First-principles data

compound  space group  system  theory  result  experiment
InAl₂P₃  No. 156  -  HSE06  calculated minimum direct band gap 2.767 eV  -
GaAlN₂  No. 59  +3% shear strain between [010] and [001]  OFR2  calculated minimum direct band gap 2.341 eV  -
strontium disulfide  No. 15  on the lattice of SrSe2  HSE06  calculated minimum direct band gap 2.708 eV  -
Al₂GeS  No. 122  -  mBJ  calculated minimum direct band gap 2.080 eV  -
Cd₃ZnSTe₃  No. 160  +3% biaxial strain in the (11-20) plane, other dimensions held  TM  calculated minimum direct band gap 0.289 eV  -
Na₃GaP₂O₈  No. 12  -  HSE06  calculated minimum direct band gap 6.428 eV  -
Ga₃AlPAs₃  No. 160  at 4 GPa  HSE06  calculated minimum direct band gap 2.102 eV  -
GeSi₃  No. 164  -  M11  calculated minimum direct band gap 5.175 eV  -
Ba₂ZrGeO₆  No. 123  -  HSE06  calculated minimum direct band gap 3.738 eV  -
chalcopyrite zinc germanium diarsenide  No. 122  +1.2% biaxial strain in the (001) plane  HSE06  calculated minimum direct band gap 0.845 eV; elastic strain energy 2.230 meV per atom; mean in-plane stress σ∥ (positive = tensile) 1.284 GPa  unstrained ZnGeAs2 (I-42d): band gap 1.15 eV
ZrSnPtS₆  No. 156  +2.25% shear strain between [1-100] and [0001]  rev-vdW-DF2  calculated minimum direct band gap 1.136 eV  -
barium fluorogermanate  No. 166  on the lattice of BaSiF6  LAK  calculated minimum direct band gap 7.349 eV  -